Computed values

Crystal & Symmetry & System & Method & Remark & Result & lab value \\
\hline
Al1 Na1 S4 Zn2 & I-42m, tetragonal & - & r²SCAN & - & mean atomic volume 21.1 Å³/atom & - \\
Ga1 H1 Rb1 Sb1 & P3m1, trigonal & - & GGA-PBEsol & - & Debye temperature from elastic constants 220.5 K & - \\
Ge1 O4 Zr1 & I4_1/a, tetragonal & -1.6% biaxial strain in the (100) plane & GGA-PBEsol & - & mean atomic volume 10.2 Å³/atom & unstrained Ge1 O4 Zr1 (I41/a): volume = 10.41 Å³/atom (diffraction) \\
Cd1 S2 Se2 Zn3 & Pm, monoclinic & - & MGGAC & - & electron effective mass 0.19 m0 & - \\
AgAuS & P21/m & -1% biaxial strain in the (100) plane & SevenNet-l3i5+D3(BJ) (machine-learned potential) & without LO-TO splitting & highest optical phonon frequency at Γ 320 1/cm & - \\
Ca2 Ge3 Ru4 Si1 Sr2 & I4mm, tetragonal & - & MS-B86bl & - & D(E) averaged from about 0.4 eV below to about 0.4 eV above EF 0.409 states/eV per atom & - \\
Nb6 Ti1 Zr2 & Fmmm, orthorhombic & at 3 GPa & r²SCAN & - & lowest q = 0 optical phonon frequency ν_opt (minus sign if imaginary) 95.70 1/cm & - \\
Fe1 Ir2 Rh1 & I-4m2, tetragonal & - & HSE & - & theoretical band gap Eg 0.00 eV & - \\
H1 Li1 Se1 & Cc, monoclinic & -0.8% uniaxial strain along [001] & r²SCAN & without LO-TO splitting & highest optical phonon frequency at Γ 2365 1/cm & - \\
Au1 Ga1 Zr2 & Pmmm, orthorhombic & - & PET-OMat-S (machine-learned potential) & - & lowest q = 0 optical phonon frequency ν_opt (minus sign if imaginary) 94.27 1/cm & - \\
Al3 As3 Ga1 Sb1 & R3m, rhombohedral & - & r²SCAN+D3(BJ) & - & reciprocal of the direction-averaged inverse hole effective mass 0.210 m0 & - \\
MgCdSeTe & Cc & - & SevenNet-0+D3(BJ) (machine-learned potential) & - & heat of formation -0.75 eV per atom & - \\
Cd2 Mg1 Sn2 Te5 & I-4m2, tetragonal & - & AM05 & doubtful: the gap is so narrow that the bands may be inverted & electron effective mass 1.51 m0 & - \\
Cd2 In1 O8 Sc3 & R-3m, rhombohedral & - & r²SCAN & - & cell parameter a 6.393 Å; lattice constant c 15.72 Å; crystal density 5.394 g/cm^3; mean NN distance 2.137 Å; shortest bond length from O to its first coordination sphere 2.123 Å; largest O–ligand distance in the first coordination shell 2.199 Å & - \\
Cs1 Hg2 Li2 Rb1 Se4 & Cmm2, orthorhombic & on the lattice of CsRbLi2Hg2Te4 & RS-DDH & - & theoretical minimum direct band gap 3.588 eV & - \\
RhTi3 & Pm-3m & - & PET-OMat-S (machine-learned potential) & - & heat of formation -0.30 eV per atom & - \\
MgZrAuZn & F-43m & - & HSE & - & bulk elastic modulus 106 GPa & - \\
C2 Eu1 & I4/mmm, tetragonal & +1% biaxial strain in the (001) plane & GGA-PBEsol & without LO-TO splitting & highest optical phonon frequency at Γ 1736 1/cm & unstrained C2 Eu1 (C2/c): highest zone-centre phonon = 1837 cm⁻¹ (powder, Raman) \\
Nb1 V2 & Fd-3m, cubic & - & SevenNet-l3i5 (machine-learned potential) & - & lowest q = 0 optical phonon frequency ν_opt (minus sign if imaginary) 67.57 1/cm & - \\
HfZr2 & P6/mmm & -1.5% biaxial strain in the (0001) plane & r²SCAN & - & theoretical band gap Eg 0.00 eV & unstrained HfZr2 (phase not stated): band gap = 0 eV (a metal, no gap) \\
O1 S2 Sr3 & P-3m1, trigonal & - & DD-RSH-CAM & - & theoretical band gap Eg 4.17 eV & - \\
Ge1 O4 Sr2 & Ama2, orthorhombic & - & PBEsol+D3(BJ) & - & theoretical minimum direct band gap 3.294 eV & - \\
Br2 Fe2 O1 S2 Sr2 & I4/mmm, tetragonal & - & r²SCAN+rVV10 & - & D(E) averaged from about 0.2 eV below to about 0.2 eV above EF 0.184 states/eV per atom; spin polarization near the Fermi level -29.33 %; maximum spin magnetic moment on a single atom 3.450 μB & - \\
Ba1 Cu2 Ga1 & C2/m, monoclinic & - & DFT-LDA & doubtful & D(E) averaged from about 0.4 eV below to about 0.4 eV above EF 0.610 states/eV per atom & - \\